DFT results

monoclinic CdZnSr$_{4}$O$_{6}$ in C2/m, monoclinic / DFT-PBEsol / calculated E$_{g}$^dir: 0.867 eV
tetragonal calcium thiogallate in I422, tetragonal / evGW0@r²SCAN / calculated E$_{g}$^dir: 4.930 eV [lab value: CaGa2S4 (orthorhombic, Fddd): band gap 4.2 eV]
trigonal Sr$_{3}$In$_{3}$Ge$_{2}$TaO$_{14}$ in P321, trigonal / DD-RSH-CAM / calculated E$_{g}$^dir: 6.370 eV
monoclinic Cd$_{2}$Cu$_{2}$Cs$_{2}$Se$_{3}$S in Cm, monoclinic / DFT-PBEsol / calculated E$_{g}$^dir: 1.992 eV
monoclinic strontium orthoplumbate in P2$_{1}$/c, monoclinic, in the unit cell of Sr$_{2}$GeO$_{4}$ / hybrid DFT (HSE06) / calculated E$_{g}$^dir: 3.485 eV [lab value: Sr2PbO4 (Pbam): optical gap 1.75 eV (roughly, at room temperature, by diffuse reflectance, on a powder)]
C6H3I2NO3 in P-1 / HSE06+D3 / calculated E$_{g}$^dir: 2.847 eV / direction-averaged hole mass m$_{h}$ (harmonic mean): 1.418 mₑ
orthorhombic Bi$_{2}$GeO$_{5}$ in Cmc2$_{1}$, orthorhombic, +2% biaxial (100) strain at constant perpendicular cell length / hybrid DFT (HSE06) / calculated E$_{g}$^dir: 3.735 eV [lab value: Bi2GeO5 (orthorhombic, Cmc21): optical gap 3.35 eV (powder, nanostructure, from absorption edge near 370 nm, nanosheet microflowers, UV-vis diffuse reflectance)]
orthorhombic MoMg$_{3}$N$_{4}$ in Pmn2$_{1}$, orthorhombic, -0.75% isotropic strain within the (010) plane / GLLB-SC / calculated E$_{g}$^dir: 5.064 eV
orthorhombic C$_{2}$Cl$_{4}$N$_{3}$P in Cmcm, orthorhombic, +0.5% isotropic strain within the (001) plane / rev-vdW-DF2 / calculated E$_{g}$^dir: 3.583 eV
beta-copper aluminum oxide / DFT-PBEsol / calculated E$_{g}$^dir: 0.601 eV
tetragonal Ti$_{3}$SnPb$_{2}$O$_{9}$ in P4/mmm, tetragonal, P = 4 GPa / hybrid DFT (HSE06) / calculated E$_{g}$^dir: 2.320 eV
O1-nickel dioxide in P$\bar{3}$m1, trigonal / MGGAC / calculated E$_{g}$^dir: 1.883 eV
CsHgScCl6 in P312 / evGW@r²SCAN / calculated E$_{g}$^dir: 6.282 eV
SiGeO4 in Cmmm / PBE0 / calculated E$_{g}$^dir: 5.547 eV
orthorhombic AgCNS in Pnnm / GW (G0W0 from r²SCAN) / calculated E$_{g}$^dir: 3.914 eV
tetragonal ordered Cs$_{0.5}$Li$_{1.5}$S in P$\bar{4}$m2, tetragonal / DD-r²SCANH / calculated E$_{g}$^dir: 4.249 eV
rhombohedral AlGa$_{7}$As$_{2}$Sb$_{6}$ in R3m, rhombohedral / hybrid DFT (HSE06) / calculated E$_{g}$^dir: 0.160 eV
hexagonal Ge$_{2}$Bi$_{2}$Te$_{5}$ in P$\bar{3}$m1, trigonal, -0.8% isotropic strain within the (0001) plane / DFT (LDA) / calculated E$_{g}$^dir: 0.674 eV
rhombohedral Zn$_{4}$HgCd$_{3}$Se$_{8}$ in R3m, rhombohedral / DFT (LDA) (remark: doubtful: the gap is so narrow that the bands may be crossed or inverted) / calculated E$_{g}$^dir: 0.109 eV
hexagonal zinc telluride in P6$_{4}$22, hexagonal, -2% isotropic strain within the (10$\bar{1}$0) plane / DFT (r2SCAN) / calculated E$_{g}$^dir: 0.958 eV [lab value: unstrained ZnTe (F-43m): band gap 2.26 eV]
changchengite (BiIrS) / DD-r²SCANH / calculated E$_{g}$^dir: 1.616 eV
cubic SbAuF$_{6}$ in Fm$\bar{3}$m, cubic / hybrid DFT (HSE06) / calculated E$_{g}$^dir: 1.861 eV
C10F8 in P21/c, +1.6% uniaxial strain along [010] / HISS / calculated E$_{g}$^dir: 4.294 eV
tetragonal mercurous bromide in I4/mmm, tetragonal / evGW@r²SCAN / calculated E$_{g}$^dir: 4.573 eV
rhombohedral CuK$_{5}$Sb$_{2}$ in R$\bar{3}$m, rhombohedral / DFT (r2SCAN) / calculated E$_{g}$^dir: 1.415 eV
tetragonal HfCdCu$_{2}$Se$_{4}$ in I$\bar{4}$2m, tetragonal, uniaxial strain ∥ [001]: +0.5% / DD-RSH-CAM / calculated E$_{g}$^dir: 2.459 eV
orthorhombic C$_{4}$H$_{12}$Si in Pnma, orthorhombic, P = 2 GPa / HSE06+D3 / calculated E$_{g}$^dir: 7.654 eV
Si5Ge4Sn in Imm2, at 4 GPa / hybrid DFT (HSE06) / calculated E$_{g}$^dir: 0.587 eV
tetragonal SnPb$_{2}$STe$_{2}$ in I4/mmm, tetragonal, P = 4.5 GPa / hybrid DFT (HSE06) / calculated E$_{g}$^dir: 0.262 eV
monoclinic C$_{6}$H$_{8}$N$_{2}$O$_{2}$ in P2$_{1}$/c, monoclinic, +2.4% isotropic strain within the (001) plane / optB88-vdW / calculated E$_{g}$^dir: 2.241 eV
cubic BiInCs$_{2}$I$_{6}$ in Fm$\bar{3}$m, cubic, -1.5% isotropic strain within the (111) plane / GW (G0W0 from r²SCAN) / calculated E$_{g}$^dir: 1.052 eV
C4Cl6 in C2/m, at 6 GPa / HSE06+D3 / calculated E$_{g}$^dir: 5.220 eV / direction-averaged hole mass m$_{h}$ (harmonic mean): 1.108 mₑ